r²SCAN predicts that Zr2AuO (space group Cmcm) has a bare intraband plasma frequency ħω_p of 3.54 eV, a smallest eigenvalue of the unscreened plasma frequency tensor of 2.65 eV, a lowest plasmon energy ħω_pl of 14.60 eV, a negative of the ratio of the real to the imaginary part of the permittivity at 633 nm of 0.14, a solar absorptivity of the opaque material of 42 % and a daylight transmittance of a 10 nm film of 25 %.
r²SCAN+rVV10 predicts that LiBaP (space group P63/mmc) has a main component V_zz of the EFG tensor at Li of 0.38 ×10²¹ V/m², an asymmetry parameter of the electric field gradient at Li of 0.00, a Li quadrupolar coupling constant C_Q (absolute value) of 0.368 MHz, a highest zero-field quadrupole resonance frequency of the Li nuclei of 0.184 MHz, a main component V_zz of the EFG tensor at Ba of -4.58 ×10²¹ V/m² and an asymmetry parameter of the electric field gradient at Ba of 0.00.
r²SCAN gives Na2Mg2O3 (space group P21/c) an average volume of sodium atoms by Bader partitioning of 9.0 Å^3, an average volume of magnesium atoms by Bader partitioning of 5.1 Å^3 and an average volume of oxygen atoms by Bader partitioning of 20.6 Å^3.
GW (G₀W₀@HSE06) gives luzonite-type In0.75Ga0.25As (space group P-43m) a theoretical direct band gap of 0.69 eV, a quasiparticle weight at the valence band maximum of 0.76, a CBM quasiparticle weight Z of 0.78, a theoretical E_g (with SOC) of 0.58 eV and a theoretical E_g^dir (with SOC) of 0.58 eV. Measurements on In0.75Ga0.25As (alloy, F-43m) find a band gap of 0.57 eV (12 K, band-to-band photoluminescence peak).
r²SCAN+rVV10 shifted to the HSE06 gap predicts that C11H21N2O5P (space group P21) has a refractive index (589 nm, 9° from c) of 1.58, a refractive index n_b at 589 nm of 1.63 and a refractive index nearly perpendicular to (100) at a wavelength of 589 nm of 1.67.
r²SCAN predicts that BaLaInO4 (space group P21/c) has an elastic stiffness C11 of 187 GPa, an elastic stiffness C12 of 74.6 GPa, an elastic stiffness C13 of 82.9 GPa, an elastic stiffness C22 of 196 GPa, an elastic stiffness C23 of 60.6 GPa and an elastic stiffness C33 of 170 GPa.
r²SCAN+rVV10 shifted to the HSE06 gap gives RbRuBrCl6 (space group P1) a theoretical absorption onset relative to the band gap of 0.00 eV, a photon energy at which the direct absorption coefficient reaches 10 μm⁻¹ of 2.75 eV, a coefficient of direct absorption for 589 nm light of 3.8 per μm and a η_max of an ideal 0.5 μm thick solar cell (direct transitions only) of 24.0 %.
HSE gives Ag2FeTeO6 (space group R-3) a maximum absolute local magnetic moment on Fe (atomic-sphere integration) of 4.08 μ_B, a maximum absolute local magnetic moment on Ag (atomic-sphere integration) of 0.20 μ_B and a maximum absolute local magnetic moment on O (atomic-sphere integration) of 0.20 μ_B.
r²SCAN gives Sc2NiPd5 (space group Pbam) an atomic volume of 15 Å^3/atom.
r²SCAN predicts that FrLiCm2O4 (space group Cmcm) has an energy above the convex hull of 0.0 meV per atom, a mass density of 9.76 g/cc, a net magnetisation of 0.00 μB per formula unit and an E_form (SOC) of -2.775 eV per atom.
r²SCAN predicts that BaPdSnSi2 (space group I4mm) has a main component V_zz of the EFG tensor at Ba of 0.99 ×10²¹ V/m², an asymmetry parameter of the electric field gradient at Ba of 0.00, a Ba quadrupolar coupling constant C_Q (absolute value) of 5.63 MHz, a highest zero-field quadrupole resonance frequency of the Ba nuclei of 2.81 MHz, a main component V_zz of the EFG tensor at Pd of 1.10 ×10²¹ V/m² and an asymmetry parameter of the electric field gradient at Pd of 0.00.
r²SCAN shifted to the HSE06 gap gives wurtzite AlP (space group P63mc) a photon energy at which the direct absorption coefficient reaches 1 μm⁻¹ of 3.92 eV, a theoretical absorption onset relative to the band gap of 1.25 eV, a photon energy at which the direct absorption coefficient reaches 10 μm⁻¹ of 4.10 eV, a coefficient of direct absorption for 589 nm light of 0.00 per μm and a η_max of an ideal 0.5 μm thick solar cell (direct transitions only) of 0.2 %.